Calculated properties

At the GGA-PBE level, Cu3Au-type TaIr3 shows a volume of 15.1 Å³ per atom. Experiment gives it a volume of 14.70 Å³/atom (diffraction).
At the PET-MAD-S 1.6 (machine-learned potential) level, WV3N4 [P-3m1] shows a volume of 9.0 Å³ per atom.
According to PET-MAD-S 1.6 (machine-learned potential), CoZnAsBr [R3m] (-1.2% biaxial strain in the (0001) plane) has a volume of 20.4 Å³ per atom.
At the GGA-PBE level, Cd4SSe2Te [Pm] (uniaxial [010] strain of -1.5%) shows a volume of 30.2 Å³ per atom.
According to DFT-LDA, Ga3PAs2 [Cc] (ε_biax = +1.5% in the (010) plane) has a volume of 22.0 Å³ per atom.
According to r²SCAN, MgSc2S4 [Fd-3m] has a volume of 21.7 Å³ per atom. Experiment gives MgSc2S4 (Fd-3m) a volume of 21.43 Å³/atom (diffraction).
At the GGA-PBEsol level, SnSi2O6 [C2] shows a volume of 14.1 Å³ per atom.
According to PET-OMat-S (machine-learned potential), TaNbC2 [P-6m2] (ε_biax = +0.8% in the (0001) plane) has a volume of 13.5 Å³ per atom.
At the GGA-PBE level, CsH2AsO4 (caesium dihydrogen arsenate) [P2_1/m] (uniaxial [100] strain of -0.5%) shows a volume of 16.8 Å³ per atom. In experiments on unstrained CsH2AsO4 (Fdd2), the volume is 15.72 Å³/atom (diffraction).
At the GGA-PBEsol level, SnGeSi2O8 [P2/m] shows a volume of 9.3 Å³ per atom.
According to GGA-PBEsol, MgCd2ZnO4 [Pm] (uniaxial [001] strain of +1%) has a volume of 13.8 Å³ per atom.
At the PET-OMat-S (machine-learned potential) level, Hg2ZnS2Se [P3m1] (uniaxial [1-100] strain of -1%) shows a volume of 25.7 Å³ per atom.
At the GGA-PBEsol level, Ba2SnO4 (dibarium stannate) [Pnma] shows a volume of 18.6 Å³ per atom. Experimentally, Ba2SnO4 (I4/mmm) has a volume of 16.17 Å³/atom (diffraction).
According to MACE-MPA-0 (machine-learned potential), Fe3CoNi2B6 [Amm2] has a volume of 7.8 Å³ per atom.
At the SevenNet-l3i5 (machine-learned potential) level, SrMg2N2 [P4mm] (-1% uniaxial strain along [100]) shows a volume of 16.7 Å³ per atom.
At the r²SCAN level, Pb3TiZr2O9 [Cmmm] (at 12 GPa) shows a volume of 12.9 Å³ per atom.
According to GGA-PBEsol, γ′-TaCo3 has a volume of 11.5 Å³ per atom. Measurements on it find a volume of 12.36 Å³/atom (diffraction).
At the SevenNet-l3i5 (machine-learned potential) level, MnSi (manganese silicide) [F-43m] shows a volume of 23.6 Å³ per atom. Measurements on MnSi (P213) find a volume of 11.82 Å³/atom (diffraction).
At the MACE-MPA-0 (machine-learned potential) level, Co5Pd2 [C2/m] (+3% biaxial strain in the (100) plane) shows a volume of 12.8 Å³ per atom.
According to GGA-PBEsol, w-BN [P63mc] (-1.5% biaxial strain in the (0001) plane) has a volume of 5.7 Å³ per atom. In experiments on unstrained BN (F-43m), the volume is 5.91 Å³/atom (diffraction).
At the WC level, Cs2CuBiBr6 [P4/mmm] shows a volume of 34.2 Å³ per atom.
At the MACE-MPA-0 (machine-learned potential) level, Mn2Fe3Ni5 [P2/m] (ε_biax = -1.5% in the (001) plane) shows a volume of 11.3 Å³ per atom.
At the PBEsol+D3(BJ) level, zinc-blende gallium bismide [F-43m] shows a volume of 30.5 Å³ per atom.
At the GGA-PBEsol level, β-Sn3N4 [P63/m] shows a volume of 16.6 Å³ per atom.
According to PET-OMat-S (machine-learned potential), BaSrHfSnO6 [F-43m] (uniaxial [110] strain of +0.75%) has a volume of 14.4 Å³ per atom.
At the RPBE level, HfZn3 [Pm-3m] shows a volume of 17.0 Å³ per atom.
According to MACE-MPA-0 (machine-learned potential), HfTa2NbC4 [R3m] has a volume of 11.5 Å³ per atom.
At the r²SCAN level, W2MoO9 [P-3m1] shows a volume of 13.8 Å³ per atom.
At the PET-MAD-S 1.6 (machine-learned potential) level, CuGaSe2 (CGSe) [Pmn2_1] (ε_biax = +2% in the (100) plane) shows a volume of 22.6 Å³ per atom. When unstrained CuGaSe2 (I-42d) is measured, the volume is 21.76 Å³/atom (293 K, diffraction).
At the GGA-PBEsol level, LiBiSe2 [P4mm] shows a volume of 24.3 Å³ per atom.
According to GGA-PBEsol, Si4Ge3C [P-43m] has a volume of 18.1 Å³ per atom.
According to PET-OMAD-S (machine-learned potential), cubic perovskite calcium titanium trioxide (at p = 1.5 GPa) has a volume of 11.2 Å³ per atom. As measured, CaTiO3 (Pnma) at ambient pressure has a volume of 11.17 Å³/atom (diffraction).